GaAlN2 in P3m1 (+2% biaxial strain in the (0001) plane) was studied in GGA-PBE, where its calculated minimum vertical band gap equals 2.186 eV.

Within r²SCAN, zinc-blende cupric oxide is found to have a D(E) averaged from about 0.2 eV below to about 0.2 eV above E_F of 1.129 states/eV per atom, an average v_F of 2.874 10⁵ m/s, an arithmetic mean of the Voigt and Reuss shear moduli of 18.43 GPa, a Young's modulus (Voigt–Reuss–Hill average) of 53.24 GPa, a second-order elastic constant C11 of 167.8 GPa and a second-order elastic constant C12 of 154.8 GPa. Experimentally, CuO (C2/c) has a shear modulus of 47 GPa (polycrystal, measured elastic data extrapolated to full density) and a Young's modulus of 125 GPa (polycrystal, measured elastic data extrapolated to full density).

Within GGA-PBE, YScAlN3 (yttrium scandium aluminum nitride) in Imm2 (under uniaxial strain of +1.2% in the [001] direction) is found to have a calculated minimum vertical band gap of 1.038 eV.

Within r²SCAN, Mo3NbC3Si in Immm is found to have a calculated energy gap of 0.00 eV.

Within GGA-PBEsol, Au3CuSn4 in P-3m1 (+2.4% uniaxial strain along [1-100]) is found to have an atomic volume of 21.6 Å^3/atom.

Within DFT-LDA, W4SSe7 in P3m1 is found to have an electron effective mass m* of 0.49 m_e.

AgInAsI in R3m ((11-20) biaxial strain, ε = -1.5%) was studied in SevenNet-l3i5 (machine-learned potential), where its atomic volume equals 32.2 Å^3/atom.

Within GFN1-xTB (tight binding), a freestanding sheet of boron nitride is found to have a mean in-plane stiffness (2D Young's modulus) of 261.4 N/m.

Within GGA-PBE, PbHfO2S in Pmm2 (at 16 GPa) (remark: doubtful) is found to have an atomic volume of 15.8 Å^3/atom.

Within r²SCAN, Pb2SnV6O18 (lead tin vanadium oxide) in R3m is found to have a net spin moment of 0.00 μB/atom.

Ru5Ir in R32 (-2% uniaxial strain along [11-20]) was studied in MACE-MPA-0 (machine-learned potential), where its E_strain equals 11.22 meV per atom and its σ_uniaxial (tensile > 0) equals -12.94 GPa.

Rh in Fm-3m was studied in GGA-PBEsol, where its incompressibility equals 296 GPa. In the lab, it shows a bulk modulus of 269 GPa.